Co6TiSiGe5 in P6mm, uniaxially strained by -0.75% along [0001]
functional: GGA-PBEsol
theoretical energy band gap: 0.00 eV

cubic SrCl2
functional: HSE
theoretical energy band gap: 6.50 eV
experiment: band gap = 7.5 eV (Cl K and L2)

InAlAsP in P3m1
functional: SCAN
theoretical smallest valence-to-conduction band gap at the same k-point: 1.011 eV

MoReS2Te2 in Pm
functional: r2SCAN+rVV10
remark: doubtful: the average over energy may be far from the value at the Fermi level itself, and can even change the other way
DOS near EF (about ±0.4 eV): 0.195 states/eV per atom

Mn3Fe3Sn2 in P-6m2, -3% equibiaxial strain in (0001)
functional: GGA-PBE
out-of-plane strain normal to (0001): 1.849 %

TaSiC2 in P3m1, -0.5% equibiaxial strain in (10-10)
functional: GGA-PBE
theoretical energy band gap: 0.00 eV

ordered W0.375Mo0.625N in C2/m, uniaxially strained by -2% along [001]
functional: r²SCAN
remark: doubtful: the cell may not be fully relaxed
average volume per atom: 9.9 Å³ per atom

ordered KI0.5Br0.5 in P4/mmm
functional: r2SCAN+D4
modulus of rigidity (Hill average): 8.46 GPa
E_VRH: 21.80 GPa
elastic stiffness coefficient c11: 42.57 GPa
elastic stiffness coefficient c12: 4.35 GPa
elastic stiffness coefficient c13: 4.84 GPa

ordered Hg0.5Zn0.5Te in P3m1
functional: GGA-PBE
minimum optical phonon frequency ω_min at the Γ point (imaginary modes negative): 24.54 cm^-1

Al2NP in R-3m
functional: BLYP
ΔHf: -0.43 eV atom⁻¹

Na4PbO3 in Cc
functional: MACE-MPA-0 (machine-learned potential)
modulus of rigidity (Hill average): 12.51 GPa
E_VRH: 32.41 GPa
ν (Hill average): 0.295
longitudinal sound velocity vl (polycrystalline): 3.284 km s⁻¹
polycrystalline transverse sound velocity: 1.770 km s⁻¹
Debye temperature ΘD from the average sound velocity: 224.3 K

NbN in Fm-3m
functional: AM05
average volume per atom: 10.7 Å³ per atom
experiment: volume = 10.57 Å³/atom (diffraction)

BaSr2Sn3O9 in P4/mmm
functional: GGA-PBEsol
effective mass of electrons: 0.19 m₀

Sr2MgWO6 in P4/mbm
functional: r²SCAN
theoretical energy band gap: 0.00 eV
experiment: Sr2MgWO6 (I4/m): optical gap = 3.6 eV (at room temperature, from the onset of optical absorption)

Au2PdIn in P4/mmm, -2% equibiaxial strain in (001)
functional: GGA-PBEsol
average volume per atom: 16.9 Å³ per atom

Ba3ReH7 in P6_3/mmc, using the Ca3ReH7 cell parameters
functional: GGA-PBEsol
DOS near EF (about ±0.4 eV): 0.242 states/eV per atom